Simulation summary

compound & space group & case & method & remark & calculated electronic band gap [eV] & observed \\
\hline
chalcopyrite lithium gallium telluride & No. 122 & - & HSEsol & - & 2.46 & band gap 2.31 eV (chalcopyrite) \\
1T-zirconium diselenide & - & on the r2SCAN+rVV10 structure & B3LYP & it relaxed far from the starting structure & 1.40 & band gap 1.1 eV (1T) \\
orthorhombic barium yttrium indium selenide Ba$_{2}$YInSe$_{5}$ & No. 36 & on the r2SCAN+rVV10 structure & DFT-HSE06 & - & 2.04 & band gap 2.31 eV (powder, diffuse reflectance) \\
Ba2YCu4O8 & Cmmm & - & B3LYP & - & 0.00 & - \\
tetragonal potassium sodium tin selenide K$_{3}$NaSn$_{3}$Se$_{8}$ & No. 125 & on the r2SCAN+rVV10 structure & evGW0 & - & 3.15 & K3NaSn3Se8 (tetragonal): band gap 2.2 eV \\
zincblende aluminum phosphide & - & on the r2SCAN structure & LAK & - & 2.40 & band gap 2.45 eV (zincblende, 298 K, indirect) \\
vacancy-ordered double perovskite cesium tellurium bromide & No. 225 & on the r2SCAN+rVV10 structure & DD-RSH-CAM with spin-orbit coupling & - & 3.29 & optical gap 1.9 eV (powder, absorption edge) \\
trigonal cesium hexafluorohafnate & No. 164 & - & AM05 & - & 7.34 & - \\